Simulation summary

wurtzite magnesium telluride was studied in PBE+D3(BJ), where its calculated band gap E$_{g}$ equals 2.6 eV. Experiment gives it a band gap of 3.49 eV (β, wurtzite, direct).
PbGeO$_{2}$ [Cmc2$_{1}$] was studied in DFT-PBE, where its ΔE$_{f}$ equals -1.1 eV atom⁻¹.
Within PET-MAD-S 1.6 (machine-learned potential), Pb$_{2}$V$_{2}$O$_{7}$ (lead pyrovanadate) [Fd$\bar{3}$m] is found to have a volume per atom of 12 Å3/atom. Experimentally, Pb2V2O7 (P21/c) has a volume of 14.86 Å³/atom (diffraction).
ScCu2InO4 [P-3m1] was studied in DFT (LDA), where its frequency of the lowest Γ-point optical mode (negative values denote imaginary frequencies) equals 41.78 cm^-1.
Within GW (G0W0 from PBEsol), 3R-molybdenum disulfide (P = 2 GPa) is found to have a calculated direct gap E$_{g}$,dir of 2.312 eV.
ordered MoSe$_{1.25}$Te$_{0.75}$ [Pm] (ε$_{biax}$ = -1.5% in the (001) plane) was studied in r2SCAN+D3(BJ)-ATM, where its strain energy equals 6.219 meV per atom and its average in-plane stress (σ$_{xx}$ + σ$_{yy}$)/2 (tensile > 0) equals -2.977 GPa.
Within DFT-PBEsol, In$_{4}$Ga$_{2}$PAs$_{5}$ [P3m1] (P = 1.5 GPa) is found to have a volume per atom of 25 Å3/atom.
Within DFT (LDA), PtSb$_{2}$ (platinum diantimonide) [P$\bar{3}$m1] is found to have a ΔE$_{f}$ of -0.3 eV atom⁻¹. Experimentally, PtSb2 (Pa-3) has a formation enthalpy of -161 kJ/mol (at 298 K, by direct synthesis calorimetry).
Within PBEsol+U, KLaSn2O6 [P4/mmm] is found to have a bulk modulus K of 157 GPa.
Within PBE+U, Ni$_{2}$TiO$_{5}$ [C2/c] is found to have a lattice constant a of 9.807 angstrom, a lattice constant b of 5.022 angstrom, a length of lattice vector c of 7.216 angstrom and a conventional-cell β of 111.6 deg.
Within MACE-MPA-0 (machine-learned potential), InSbO2Se2 [Cmmm] (remark: doubtful: it relaxed to a cell whose proportions differ from the given one's by over 8%; without LO-TO splitting) is found to have a highest Γ-point phonon frequency of 631 cm^-1.
Pb4SSeTe2 [Pmm2, No. 25] (under biaxial strain of +1.6% in the (010) plane, other dimensions fixed) was studied in DFT-PBE, where its calculated band gap E$_{g}$ equals 0.5 eV.